Crystal & Space group & Case & Theory & Remark & Result & measured \\
\hline
eitelite Na$_{2}$Mg(CO$_{3}$)$_{2}$ & - & - & r2SCAN+D4 & - & E$_{f}$ -2.06 eV per atom & - \\
Eu$_{3}$Sb$_{4}$S$_{9}$ & Pnma & - & r2SCAN+rVV10 & - & atomization energy per atom 4.03 eV per atom & - \\
A15 Cr$_{3}$Si & - & - & r2SCAN0 & in the listed cell's axes, as a mean over any domains of the calculated R-3c structure & C$_{11}$ 189 GPa; C$_{12}$ 68.1 GPa; C$_{13}$ 68.1 GPa; C$_{33}$ 189 GPa; C$_{44}$ 86.8 GPa; C$_{66}$ 86.8 GPa & C11 = 415.5 GPa (single crystal, ultrasonic wave speeds), C12 = 98.7 GPa, C44 = 129 GPa \\
Ag$_{2}$MoI$_{4}$O$_{14}$ & C2/c & - & r2SCAN+rVV10 & - & E$_{f}$ -0.68 eV per atom & - \\
DyVO$_{4}$ & I4$_{1}$/amd & - & PBE+D3 & - & B$_{0}$ 138 GPa & bulk modulus = 118 GPa (powder, high-pressure X-ray diffraction in boron nitride) \\
Hg$_{3}$AsS$_{4}$Cl & P6$_{3}$mc & r2SCAN-optimized structure & PBE0 & - & computed E$_{gap}$ 3.01 eV & optical gap = 2.41 eV (taken as an indirect gap, at room temperature, from a Tauc plot of absorption, on a single crystal) \\
B20 CoSi & P213 & - & r2SCANh & - & unit-cell edge length a 4.360 Å & a = 4.447 Å (FeSi type (B20), X-ray diffraction) \\
Sn$_{2}$Ta$_{2}$O$_{7}$ & Fd-3m & - & PBE & - & mean atomic volume 14.0 Å3/atom & volume = 13.08 Å³/atom (diffraction) \\
K$_{2}$Mn(SO$_{4}$)$_{2}$·2H$_{2}$O & P-1 & - & BEEF-vdW & - & spin moment at the Mn site 4.27 Bohr magnetons & - \\
CsDyCdSe$_{3}$ & Cmcm & - & optB88-vdW & - & unit-cell edge length a 4.267 Å; unit-cell edge length b 15.888 Å; length of lattice vector c 11.116 Å & a = 4.242, b = 15.827, c = 11.083 Å (153 K, diffraction, on the paper's own axes) \\
LiBaB$_{9}$O$_{15}$ & R-3c & - & HSEsol & - & mean atomic volume 11.3 Å3/atom & volume = 11.43 Å³/atom (diffraction) \\
rock-salt TmTe & Fm-3m & 4f states included as valence states & BLYP & - & ω$_{TO}$(Γ) 99.1 1/cm & zone-centre TO phonon = 115 cm⁻¹ (IR reflectivity) \\
A15 Mo$_{3}$Al & Pm-3n & - & vdW-DF3-opt2 & - & mean atomic volume 15.1 Å3/atom & - \\
Ba$_{2}$YTaO$_{6}$ & Fm-3m & - & r2SCAN+D4 & - & E$_{f}$ -3.52 eV per atom & - \\
RuO$_{2}$ & Pa-3 & - & r2SCAN & - & B$_{0}$ 267 GPa & bulk modulus = 399 GPa (cubic Pa-3) \\
calcite-type VBO$_{3}$ & - & - & LDA & - & spin moment at the V site 1.52 Bohr magnetons & - \\
EuPd2Si2 & I4/mmm & - & HSE06 & in its own antiferromagnetic order & total magnetic moment per atom 0.00 Bohr magnetons per atom & - \\
ilmenite NaBiO$_{3}$ & R-3 & - & revTPSS & - & mean atomic volume 14.8 Å3/atom & volume = 14.30 Å³/atom (diffraction) \\
AgTe & Pnma & - & r2SCAN0 & - & unit-cell edge length a 20.345 Å; unit-cell edge length b 8.951 Å; length of lattice vector c 4.710 Å & a = 20.1, b = 8.882, c = 4.614 Å (diffraction, on the paper's own axes) \\
CdSb-type ZnSb & - & - & r2SCANh & - & B$_{0}$ 57 GPa & bulk modulus = 54.75 GPa (single crystal, 300 K, Hill average of ultrasonic elastic constants) \\
VAu2 & Cmcm & - & r2SCANh & - & mean atomic volume 16.8 Å3/atom & volume = 15.93 Å³/atom (diffraction) \\
NaGe$_{3}$P$_{3}$ & Pmc2$_{1}$ & - & PBE & - & unit-cell edge length a 3.661 Å; unit-cell edge length b 8.511 Å; length of lattice vector c 10.528 Å & a = 3.628, b = 8.407, c = 10.332 Å (93 K, diffraction, on the paper's own axes) \\
perovskite CsCaCl$_{3}$ & - & using the r2SCAN-rVV10 relaxed structure & r2SCANh & - & computed E$_{gap}$ 6.96 eV & - \\
V & Im-3m & - & BLYP & - & mean atomic volume 13.8 Å3/atom & volume = 13.83 Å³/atom (diffraction) \\